First-principles data

crystal; space group; system; experiment; method; remark; result
C16H11IO; P1; -; -; rVV10; -; calculated minimum direct band gap 1.944 eV
InAg; R-3m; -; -; r2SCAN; -; "DOS within ~0.2 eV of EF 0.353 states/eV per atom; average vF 12.06 10⁵ m/s; E − E(P4mm) -3.48 meV atom⁻¹"
Ag3LiNa2C6; R32; -; -; PET-OMat-S+D3(BJ) (machine-learned potential); without LO-TO splitting; maximum zone-center phonon frequency (no LO-TO splitting) 1976 cm-1
Ag3Pt; P6_3/mmc; initialized in the P63/mmc phase; -; EAM (force field); -; V/N 17.5 Å³/atom
ZnYKCl6; P312; -; -; HSE06; -; calculated Eg 5.76 eV
ordered In0.4Al0.6P; R3m; -; -; PET-MAD-S 1.6 (machine-learned potential); -; V/N 22.5 Å³/atom
BiAg2SbO4; C2; lattice fixed to that of K2BiSbO4; -; HSE06; -; CBM effective mass 0.68 m_0
α-Ga2O3; R-3c; [0001], [11-20] shear strain component = +0.75%; unstrained Ga2O3 (α (corundum), R-3c): smallest direct gap = 5.3 eV; r2SCAN; -; calculated minimum direct band gap 3.715 eV
MoP2; Pa-3; -; -; PBEsol; -; "DOS within ~0.4 eV of EF 0.929 states/eV per atom; near-EF spin polarization 26.64 %; largest on-site spin moment 1.454 Bohr magnetons; E − E(C2/m) 839.6 meV atom⁻¹"
VNbAl2O8; Pmma; +1.2% (001) biaxial strain; -; HSE06; -; calculated Eg 4.60 eV
L12 Fe3Ga; Pm-3m; -0.75% uniaxial strain along [111]; unstrained Fe3Ga (Fm-3m): ordered moment = 2.18 μB (for Fe, 298 K, site D); LDA; -; "DOS within ~0.2 eV of EF 0.781 states/eV per atom; average vF 2.591 10⁵ m/s; near-EF spin polarization 6.65 %; largest on-site spin moment 2.172 Bohr magnetons; E_strained − E_unstrained 0.719 meV atom⁻¹; σ (uniaxial, tension positive) -2.607 GPa"
IrBa2O4; I4/mmm; -; -; r2SCAN; -; "elastic modulus C13 63.55 GPa; elastic modulus C33 204.9 GPa; elastic modulus C44 43.57 GPa; Hill-averaged Poisson ratio 0.310; polycrystalline longitudinal sound velocity 4.946 km/s; transverse elastic wave velocity in the polycrystal 2.593 km/s"
NiPtCoSi3; Pmm2; -; -; r2SCAN+rVV10; -; V/N 13.4 Å³/atom
Ni2PtSi; I-4m2; lattice fixed to that of PtNi2Ga; -; PBEsol; -; "DOS within ~0.2 eV of EF 0.722 states/eV per atom; average vF 3.419 10⁵ m/s; largest on-site spin moment 0.000 Bohr magnetons"
Ni14CoMn; Amm2; -; -; HSE06; -; "DOS within ~0.4 eV of EF 0.316 states/eV per atom; near-EF spin polarization -26.81 %; largest on-site spin moment 3.834 Bohr magnetons"
TaS2; Fmm2; relaxed from the Fmm2 structure; TaS2 (P63/mmc): volume = 19.18 Å³/atom (diffraction); LDA+SOC; -; V/N 18.5 Å³/atom